rhombohedral indium gallium zinc oxide (space group #160)
functional: G0W0 from r2SCAN
smallest direct quasiparticle gap from G0W0 on top of r2SCAN: 3.48 eV
minimum direct gap minus fundamental gap from G0W0 on top of r2SCAN: 0.00 eV
measured: ZnInGaO4 (R-3m): band gap 3.27 eV (powder, optical gap)

zinc-blende CdTe (space group F-43m), start: r²SCAN
functional: G0W0 from r2SCAN
smallest direct quasiparticle gap from G0W0 on top of r2SCAN: 1.80 eV
minimum direct gap minus fundamental gap from G0W0 on top of r2SCAN: 0.00 eV
measured: band gap 1.5 eV (sphalerite, at Γ)